DFT results

Task: estimate the DFT-LDA result for the barium lead zirconium oxide BaPbZr2O6 (No. 25).
Answer: computed smallest direct gap 3.445 eV

Task: estimate the GW (G0W0 from LDA) result for gallium monophosphide (GaP).
Answer: computed smallest direct gap 2.616 eV
In experiments on GaP (F-43m), the smallest direct gap is 2.78 eV (zincblende, 300 K, at zone centre).

Task: estimate the HSE result for rock-salt SrTe (Fm-3m).
Answer: computed smallest direct gap 3.244 eV
Experimentally, it has a smallest direct gap of 3.6 eV (optical spectroscopy).

Task: estimate the PBEsol+D3(BJ) result for Ga6P5As (Pmm2) (+1.6% biaxial strain in the (100) plane, other dimensions held).
Answer: computed smallest direct gap 1.223 eV

Q: What does HSE06@PBE give for zinc-blende gallium mononitride ((001) biaxial strain, ε = -2.4%)?
A: The computed smallest direct gap is 3.123 eV.
Experimentally, unstrained GaN (zincblende, F-43m) has a band gap of 3.23 eV (298 K).

Task: estimate the GGA-PBE result for ordered Ge0.5Si0.5O2 (No. 4).
Answer: computed smallest direct gap 4.484 eV

Q: What does r2SCAN+D3(BJ) give for ordered W0.25Mo0.75S1.5Se0.5 (No. 8)?
A: The computed smallest direct gap is 1.566 eV.

Q: What does GGA-PBE give for ordered Ga0.8Al0.2As0.8Sb0.2 (No. 44) (uniaxial [001] strain of -3.6%)?
A: The computed smallest direct gap is 0.168 eV.

Q: What does HSE06@PBE give for ordered W0.5Mo0.5SSe (No. 156) ((0001) biaxial strain, ε = +2%)?
A: The computed smallest direct gap is 1.879 eV.
In the lab, W0.5Mo0.5SSe (alloy, P63/mmc) shows an optical gap of 1.74 eV (nanostructure, UV-Vis absorbance).

Q: What does GGA-PBEsol give for ordered MgS0.5Se0.5 (No. 115)?
A: The computed smallest direct gap is 2.613 eV.

Q: What does GW (G0W0 from PBE) give for yttrium orthotantalate (YTaO4) (No. 115)?
A: The computed smallest direct gap is 4.141 eV.
Experimentally, YTaO4 (C2/c) has an optical gap of 5.0 eV (single crystal, absorption edge from Tauc plots of polarized transmittance).

Task: estimate the GW (G0W0 from PBEsol) result for CdZnS2 (P3m1) (+2% biaxial strain in the (0001) plane).
Answer: computed smallest direct gap 2.374 eV